crystal & symmetry & experiment & functional & volume per atom [A^3/atom] \\
\hline
Hf-Co-Cu-Rh compound Hf$_8$Co$_4$Cu$_3$Rh & I4/mmm & - & DFT (PBEsol) & 15.7 \\
strontium calcium copper phosphide SrCaCu$_2$P$_2$ & P$\bar{3}$m1 & - & PET-MAD-S 1.6 (machine-learned potential) & 19.5 \\
Ca2Ge3O8 & C2/m & - & HSE06 hybrid DFT & 11.6 \\
NbZr$_5$B$_4$C & C2/m & - & HSE03 & 14.8 \\
AlAu$_2$V$_8$SiB$_4$ & Imm2 & - & HSE06 hybrid DFT & 12.2 \\
titanium phosphide TiP$_4$ & C2/c & - & HSE06 hybrid DFT & 16.9 \\
MnCd$_3$S$_2$Se$_2$ & C2/m & - & PET-OMat-S (machine-learned potential) & 21.4 \\
Sc-Ru-Ga-Al compound Sc$_3$RuGa$_2$Al$_3$ & P$\bar{6}$2m & - & HISS & 17.5 \\
rhombohedral WS$_2$ & - & volume 17.74 Å³/atom (diffraction) & rev-vdW-DF2 & 18.0 \\
Cu2HgIn2S5 & Cm & - & DFT (PBEsol) & 21.6 \\
CuC3NH4I & P-1 & volume 13.11 Å³/atom (293 K, diffraction) & r2SCAN+D3(BJ) & 12.4 \\
AuLi4 & I4/m & - & DFT (PBEsol) & 15.6 \\
Cd-Ir-Al-Sn compound Cd$_2$Ir$_2$Al$_3$Sn & Cm & - & DFT (PBEsol) & 17.9 \\
Nb$_3$TaO$_8$F$_4$ & Pmm2 & - & SevenNet-0 (machine-learned potential) & 15.9 \\
barium magnesium zirconium oxide BaMgZr$_2$O$_6$ & I$\bar{4}$2m & - & SevenNet-0+D3(BJ) (machine-learned potential) & 13.5 \\
Lu3Te2SeH3 & R32 & - & PBEsol+D3(BJ) & 16.0 \\